DFT results

formula, symmetry, case, measured, functional, result
hcp Mg, "P63/mmc, No. 194", -, "density 1746 kg/m³ (293 K), a = 3.2, c = 5.2 Å (hcp, 298 K)", PBE, density 1.764 g/cm3; average nearest-neighbor distance ⟨dNN⟩ 3.174 angstrom; lattice constant a 3.199 angstrom; cell parameter along the c axis 5.163 angstrom; mean Mg-site bond distance (CN = 12) 3.187 angstrom
rhombohedral Mg2Zn, "R32, No. 155", -, -, BLYP, computed band-gap energy 0.00 eV
Heusler Ni2MnIn, -, "(001)-plane biaxial strain: -2.4%, cell clamped out of plane", unstrained Ni2MnIn (Fm-3m): saturation moment per atom 1.143 μB (low-temperature magnetization), PW91, magnetic moment 1.06 Bohr magnetons per atom
tetragonal EuIrGe3, "I4mm, No. 107", -, -, PBEsol, density of electronic states g(E) within roughly 0.2 eV on either side of the Fermi level 1.090 states/eV per atom; spin polarisation in the vicinity of the Fermi level 71.95 %; highest spin magnetic moment among all atomic sites 6.469 μ_B